Q: What does Stillinger-Weber (force field) give for CdZnS2 [Cm]?
A: The volume is 22.2 Å³ per atom.

Task: estimate the PBE result for MnCoSb2As2 [Pm] (at 12 GPa).
Answer: volume 16.6 Å³ per atom

Task: estimate the PBE+D3(BJ) result for Tl2Al2SSe3 [P3m1] (-2.4% uniaxial strain along [1-100]).
Answer: volume 25.8 Å³ per atom

Task: estimate the PBEsol result for AlIn3N4 [Pm-3m].
Answer: volume 11.7 Å³ per atom

Task: estimate the r2SCAN result for C40 chromium disilicide [P6_222] (+3% uniaxial strain along [0001]).
Answer: volume 11.8 Å³ per atom
Measurements on unstrained CrSi2 (P6422) find a volume of 12.02 Å³/atom (diffraction).

Q: What does PBE give for Al3Ga3WO12 [R3]?
A: The volume is 9.9 Å³ per atom.

Q: What does PBE give for Fe3CoB4 [Pm] (-1% uniaxial strain along [001])?
A: The volume is 7.9 Å³ per atom.

Task: estimate the r2SCAN result for Ba2InSbO6 [R-3] (remark: doubtful).
Answer: volume 14.2 Å³ per atom